PET-OMAD-S (machine-learned potential) predicts that Sr at the Ca position (20-fold site) in monoclinic Ca3Pd2Au7 intermetallic (space group C2/m, monoclinic) (substituted fraction x = 1/9) has a substitution energy E_sub of -0.16 eV.
r²SCAN gives a (11-20) slab of rhombohedral YNi2CuGa4 intermetallic (space group R-3m, rhombohedral) (t_film = 8.1 Å) a surface formation energy of 1.27 J m-2.
HSE06 gives Al at the Zn position (site 6 of 8) in monoclinic ordered ZnS0.625Te0.375 (space group Cm, monoclinic) (x_Al = 6.25%) a calculated largest Eg near the Fermi energy of 1.633 eV and a calculated energy gap between occupied and unoccupied states of 0.000 eV.
LAK predicts that Bi at the P position in cadmium tin phosphide chalcopyrite (substituted fraction x = 1/16) has a calculated largest Eg near the Fermi energy of 0.893 eV and a calculated energy gap between occupied and unoccupied states of 0.893 eV. In experiments on undoped CdSnP2 (chalcopyrite, I-42d), the band gap is 1.17 eV (298 K, direct).
M08-HX predicts that monoclinic Na5AgAs2S8 (space group Pm, monoclinic) (remark: doubtful) has an extinction coefficient at 589 nm of 0.000.
HISS predicts that tetragonal Sr3CaAg8Al8 intermetallic (space group I4mm, tetragonal) has an atomic volume of 22.0 Å³ per atom.
PBEsol gives orthorhombic Hf2ZrPt3Al3 intermetallic (space group Amm2, orthorhombic) (remark: doubtful: the cells may differ in a second way, such as a distortion that only some of them made, so their differences needn't come from the stated change) a R(589 nm) of 54.16 %, a n at 589 nm of 3.478, an extinction coefficient at 589 nm of 3.209, a n at 193 nm of 1.644 and an extinction coefficient at 193 nm of 2.270.
HSE06 predicts that cubic Ti2Co intermetallic (space group Fd-3m, cubic) has a formation energy per atom of -0.08 eV/atom.
PET-MAD-S 1.6 (machine-learned potential) gives a neutral Sc interstitial in rhombohedral Sc3Ag3InSe8 (scandium silver indium selenide) (space group R-3m, rhombohedral) (30-atom supercell, referenced to the pure elements) an energy of formation of -4.02 eV.
HLE16 gives Sb at the Sn position in rhombohedral MgSnF6 (magnesium hexafluorostannate) (space group R-3, rhombohedral) (substituted fraction x = 1/4) (remark: doubtful: differences from other cells or methods may come from unequal k-meshes, smearings or other settings) a maximum atom-resolved spin moment of 0.357 μB.
r²SCAN predicts that a (010) slab of monoclinic MgBeCd2Te4 (magnesium beryllium cadmium telluride) (space group Cm, monoclinic) (t_film = 8.8 Å) has a surface formation energy of 0.26 J m-2.
AM05 predicts that orthorhombic Co2GaSn3 intermetallic (space group Fmm2, orthorhombic) has a near-Fermi-level density of states (DOS, window half-width ≈ 0.4 eV) of 0.703 states/eV per atom.
HISS predicts that the (100) surface of Ta4FeCo (space group I422) (12.1 Å film) has an electron work function of 3.36 eV.
HISS gives a two-dimensional structure of orthorhombic GeSSe (space group Pmm2, orthorhombic) (3L) (remark: doubtful) an electron affinity χ of 3.63 eV.
PET-OMAD-S (machine-learned potential) gives the (010) surface of NbPd2 (space group Immm) (9.8 Å film) a surface formation energy of 2.44 J m-2.
r2SCAN+SOC gives a neutral As-on-N antisite (next to 3 Ga and 1 In) in InGa3N2As2 (space group Pm) (32-atom cell, from the pure elements) (remark: doubtful: it includes the strain energy of another functional's geometry) an energy of formation of -0.99 eV.
PET-MAD-S 1.6 (machine-learned potential) gives hexagonal Mg2Si (magnesium silicide) (space group P-62m, hexagonal) an atomic volume of 19.4 Å³ per atom. In experiments on Mg2Si (Fm-3m), the volume is 21.34 Å³/atom (diffraction).
AM05 predicts that a neutral vacancy on the Pt sublattice (site 3 of 4) in tetragonal Nb2CrPt9 intermetallic (space group P4/mmm, tetragonal) (24-atom supercell, referenced to the pure elements) (remark: doubtful: it includes the strain energy of another functional's geometry) has an energy of formation of 2.42 eV.
r2SCAN+rVV10 gives the (100) surface of Co6Pd (space group I4/mmm) (6.3 Å film) (remark: doubtful: it includes the strain energy of another functional's geometry) a surface formation energy of 2.75 J m-2.
SevenNet-0 (machine-learned potential) predicts that rhombohedral Pt5Cu3 intermetallic (space group R-3m, rhombohedral) has a C44 of 48.66 GPa and a Poisson's ratio νH in the Hill approximation of 0.388.
PBEsol predicts that a neutral vacancy on the In sublattice (site 1 of 2) in rhombohedral CaIn2SnO6 (calcium indium tin oxide) (space group R3, rhombohedral) (supercell size: 30 atoms) has a net spin magnetic moment per cell of 2.999 μB.
MACE-MPA-0 (machine-learned potential) predicts that Mn substituting for Co in HfCo2Al5 (space group I4/mmm) (1 in 8) has a substitution energy E_sub of 0.94 eV.
B1WC gives chalcopyrite-type zinc germanium phosphide a calculated largest Eg near the Fermi energy of 1.957 eV and a calculated energy gap between occupied and unoccupied states of 1.957 eV. Experiment gives ZnGeP2 (I-42d) a band gap of 2.2 eV (chalcopyrite, 298 K).
r²SCAN gives a neutral Cr vacancy in Nb5Cr (space group Cmmm) (24-atom cell) a near-Fermi-level density of states (DOS, window half-width ≈ 0.4 eV) of 1.172 states/eV per atom.